ThPt4Ge12 (Im-3): theory against experiment

Debye temperature: calculated: r2SCAN meta-GGA 231 K | measured: 260 K (polycrystal, calorimetric, T^3 term of the normal-state heat capacity below 6 K)
Band gap: calculated: r2SCAN meta-GGA 0.00 eV; DFT (PBE) 0.00 eV | measured: 0 eV (a metal, no gap)
Lattice constant a: calculated: r2SCAN meta-GGA 8.627 Å | measured: 8.593 Å (powder, 300 K, X-ray diffraction); 8.593 Å (filled skutterudite); 8.592 Å (filled skutterudite)